DFT results

We ran rVV10 on C22H12O4 (P-1) (remark: doubtful: the cell isn't fully relaxed) and found that its compression modulus is 14 GPa.
We ran HSE06 on InSbF6 (R-3) and found that its formation energy from the elements is -2.3 eV per atom.
We ran r2SCAN on HfMoSn2S8 (C2/m) (-0.8% biaxial strain in the (001) plane) and found that its unit cell dimension a is 12.50 angstrom, its cell length b is 7.356 angstrom, its cell parameter along the c axis is 7.076 angstrom, its density is 4.675 g/cm³, its mean nearest-neighbour distance is 2.480 angstrom and its minimum distance from Hf to its nearest neighbors is 2.545 angstrom.
We ran rVV10 on C26H17I2NO4 (P-1) and found that its shear modulus (VRH average) is 2.89 GPa, its E_Hill is 7.99 GPa and its isotropic Poisson ratio (VRH) is 0.380.
When TaVW2 intermetallic (Fm-3m) is calculated with HSE06, the formation energy from the elements is 0.0 eV per atom.
When the lanthanum copper oxide La2Cu2O5 (Pbam) (-1.2% biaxial strain in the (001) plane) is calculated with r2SCAN, the density of states N(E) averaged over approximately EF ± 0.4 eV is 0.236 states/eV per atom, the E(ε) − E(0) is 2.964 meV per atom and the direction-averaged in-plane stress σip (positive for tension) is -3.266 GPa.
When the cadmium silicide Cd2Si (Fm-3m) is calculated with PBEsol, the average volume per atom is 21 Å³ per atom.
When Cu2MgCl4 (Ama2) is calculated with BEEF-vdW (remark: doubtful: this method may have relaxed the cell to another structure than the given one), the formation energy from the elements is -1.1 eV per atom.
When the chromium phosphide Cr2P (Fm-3m) is calculated with PBEsol, the density is 5.743 g/cm³, the mean nearest-neighbour distance is 2.331 angstrom, the unit cell dimension a is 5.384 angstrom and the avg. NN distance at the P site (6 neighbors) is 2.331 angstrom.
We ran PBEsol on RbCdCO3F (P-6m2) (remark: doubtful) and found that its hole effective mass (harmonic mean over directions) is 5.568 m_e.
When Mg3Y3Au2Cu (P-62m) (-2.4% biaxial strain in the (11-20) plane) is calculated with PBEsol, the average volume per atom is 21 Å³ per atom.
We ran r2SCAN on Fe5CoAl2 intermetallic (Pbam) and found that its formation energy from the elements is -0.2 eV per atom.
We ran PBEsol on the magnesium cadmium oxide MgCd2O3 (P3m1) and found that its average volume per atom is 15 Å³ per atom.
When C14H4I6N4 (P-1) is calculated with HSE06+D3(BJ) (remark: doubtful: it includes the strain energy of another functional's geometry), the formation energy from the elements is 0.1 eV per atom.
We ran r2SCAN on MnAgCuAl intermetallic (F-43m) (-1% biaxial strain in the (001) plane) and found that its average volume per atom is 15 Å³ per atom.
We ran r2SCAN on RuNiGe2Si2 (R-3m) and found that its density of states N(E) averaged over approximately EF ± 0.2 eV is 0.366 states/eV per atom.
We ran MACE-MPA-0 (machine-learned potential) on BeZnSeTe (Pmm2) (-1% biaxial strain in the (010) plane) and found that its E(ε) − E(0) is 1.803 meV per atom and its direction-averaged in-plane stress σip (positive for tension) is -1.246 GPa.
When HgZn4SeTe4 (Cm) (at 4.5 GPa) is calculated with r2SCAN, the average volume per atom is 26 Å³ per atom.
We ran HSE06+BSE on the zinc titanium chloride ZnTiCl6 (R-3) and found that its lowest direct exciton binding energy is 0.967 eV and its lowest bright exciton energy is 2.420 eV.
When Pt3Rh2Al intermetallic (Cmmm) is calculated with HSE06, the formation energy from the elements is -0.5 eV per atom.
When the yttrium nickel aluminum silicide Y2Ni4AlSi3 (P-4m2) is calculated with SCAN, the density of states N(E) averaged over approximately EF ± 0.2 eV is 0.512 states/eV per atom.
When the calcium rhenium fluoride CaReF6 (R-3) (-1.6% uniaxial strain along [0001]) is calculated with PBEsol (remark: doubtful: the cell may not be fully relaxed), the unit cell dimension a is 5.818 angstrom, the density is 4.026 g/cm³ and the strain averaged over the two transverse directions is 1.709 %.
We ran PBEsol on θ-TaN and found that its average volume per atom is 11 Å³ per atom. Measurements on it find a volume of 10.78 Å³/atom (diffraction).
When GeSb2S4 (R3m) (-1.6% biaxial strain in the (0001) plane) is calculated with rev-vdW-DF2, the unit cell dimension a is 3.801 angstrom, the cell parameter along the c axis is 38.43 angstrom, the density is 4.605 g/cm³, the mean nearest-neighbour distance is 2.647 angstrom, the minimum distance from S to its nearest neighbors is 2.508 angstrom and the distance from S to its farthest first-shell neighbor is 2.900 angstrom.